Formula  Symmetry  Case  Theory  Result  measured
trigonal strontium digermanide  -  -  rVV10  computed band gap 0.0 eV  -
NaCl-type baria  -  r2SCAN-optimized structure  LC-ωPBE  computed least direct gap 8.55 eV  smallest direct gap 3.98 eV (NaCl type, single crystal, 2 K, direct gap at X point)
CdDyCsSe$_{3}$  #63  -  DFT (PBEsol)  formation energy -1.4 eV per atom  -
zinc-blende copper monobromide  -  -  rev-vdW-DF2  isotropic shear modulus 10.3 GPa; isotropic Young's modulus 28.9 GPa; isotropic Poisson's ratio 0.399; elastic constant C11 55.0 GPa; elastic constant C12 43.9 GPa; elastic constant C13 43.9 GPa  C11 43.5 GPa, C12 34.9 GPa
ZnTm$_{2}$S$_{4}$  #62  -  rev-vdW-DF2  volume 23 Å³ per atom  volume 23.21 Å³/atom (diffraction)
Sr2YTaO6  P21/c  -  PBE0  formation energy -3.3 eV per atom  -
half-Heusler ZrCoSb  F-43m  -  DFT (PBEsol)  longitudinal speed of sound 5.65 km/s; transverse speed of sound 3.22 km/s; Debye temperature 403 K  longitudinal speed of sound 5.545 km/s (polycrystal, 96% dense, ultrasonic pulse-echo), transverse speed of sound 3.12 km/s (give or take 0.22, at room temperature, by ultrasonic pulse-echo, on a polycrystal), Debye temperature 399 K (from elastic constants, from measured speeds of sound)
RbAuI3  C2/m  -  LAK  volume 44 Å³ per atom  volume 40.85 Å³/atom (295 K, diffraction)